* Ba2 Ca1 O4 Sr1 in P4/mmm: rigid-ion Morse (force field) VRH shear modulus G 35.78 GPa, VRH Young's modulus 91.13 GPa, highest Γ-point phonon frequency of the simulation cell 453.9 cm⁻¹, polycrystalline Poisson's ratio ν (Hill average) 0.274, longitudinal sound speed in the polycrystalline material 4.654 km s⁻¹, transverse wave speed cT in a polycrystalline solid 2.599 km s⁻¹
* Nb1 S10 Sn2 Ti2 in C2/m: r²SCAN+D3(BJ) volume 21.1 Å³/atom
* Pb4 S1 Se3 in P21/m, neutral Se vacancy defect (Vac_Se) (site 3 of 3), 32-atom cell: PBEsol calculated energy gap between occupied and unoccupied states 0.000 eV
* H2 Li1 Na1 S2 in C2, I atom occupying a S lattice site (I_S), 1 in 8: PBEsol+D3 (remark: doubtful: it includes the strain energy of another functional's geometry) ΔE_sub 1.52 eV
* rutile VO2 in P42/mnm: PBEsol volume 9.6 Å³/atom [measured: volume 9.77 Å³/atom (diffraction)]
* Ag1 La2 Si3 in Fmmm, neutral Ag-on-Si antisite (Ag_Si) (site 2 of 2), 24-atom cell: r²SCAN+SOC density of states within about 0.4 eV of the Fermi energy 0.458 states/eV per atom
* Ca1 Ni2 S12 Sr7 in R32: optPBE-vdW (remark: doubtful: it includes the strain energy of another functional's geometry) ΔEf -1.71 eV/atom
* Ga5 Rh2 in P-1: HSE06 density of states within about 0.4 eV of the Fermi energy 0.170 states/eV per atom
* Cu6 Ge1 In2 Y6 in C2/m: r2SCAN density of states within about 0.4 eV of the Fermi energy 0.629 states/eV per atom, energy of mixing ΔE_mix (reference states: Y2Cu2Ge and Y2Cu2In, both in space group Cmmm) 7.132 meV per atom
* FGT in P63/mmc, two-dimensional structure, 2 layers: LDA net magnetization 0.99 μB per atom
* Al1 As3 Ga4 P2 in Cm: r2SCAN hole eff. mass (directional harmonic avg.) 0.204 m₀, energy of mixing ΔE_mix (reference states: Al5P2As3 and Ga5P2As3, both in space group Imm2) -2.081 meV per atom
* Föppl-structure lithium peroxide, Ca atom occupying a Li lattice site (Ca_Li) (site 1 of 2), 1 in 36: r²SCAN+rVV10 calculated largest energy gap near the Fermi level 2.220 eV, calculated energy gap between occupied and unoccupied states 0.000 eV [measured: undoped LiO (P63/mmc): optical gap 3.0 eV (powder, 295 K, UV/Vis diffuse reflectance)]
* Co7 Pt6 in R-3m: PBEsol transverse wave speed cT in a polycrystalline solid 2.095 km s⁻¹, Debye temperature (elastic) 301.4 K
* Y2Rh3Cu in R-3m, Ni substituting for Cu, 1 in 4: HSE06 ΔE_sub -0.11 eV
* Al1 Au2 Ba1 Ga1 in I-4m2: PBEsol density of states within about 0.2 eV of the Fermi energy 0.593 states/eV per atom
* MgPt2Al in I4/mmm, (100) surface, 4.1 Å film: r2SCAN (remark: doubtful) WF 4.13 eV